DFT results

## SnSiO4 (F-43m)
DFT-LDA results
remark: doubtful
harmonic average of the effective mass of holes over crystal directions: 2.448 mₑ

## BaO6SnSrZr (P4_2/m)
r2SCAN meta-GGA results
average electron effective mass: 0.50 mₑ

## bismuth telluride (R-3m), +1.6% biaxial strain in the (0001) plane, other dimensions held
PBE+D3(BJ) results
mean nearest-neighbour distance: 3.125 Å
distance from tellurium to the closest atom in its first coordination shell: 3.089 Å
longest Te–X distance (X = first-shell neighbor): 3.268 Å

## orthorhombic perovskite strontium stannate (Pnma)
WC results
remark: doubtful: it includes the strain energy of another functional's geometry
E − E(Pm-3m): -57.41 meV atom⁻¹

## cubic perovskite BaFeO3, spins ferromagnetic
GGA-PBE results
atomic volume: 12.4 A^3/atom
experiment: BaFeO3 (R3m): volume 13.08 Å³/atom (293 K, diffraction)

## BiCu3S3 (R-3), +1.6% biaxial strain in the (0001) plane, other dimensions held
WC results
calculated energy gap: 0.50 eV
experiment: unstrained BiCu3S3 (P212121): optical gap 1.4 eV (direct forbidden Tauc fit, optical absorption)

## ordered TiTa0.5Nb0.5O4 (Pnc2)
MACE-MPA-0 (machine-learned potential) results
formation energy from the elements: -2.96 eV/atom

## ordered InSbSe1.5Te1.5 (R3m)
DFT-LDA results
formation energy from the elements: -0.30 eV/atom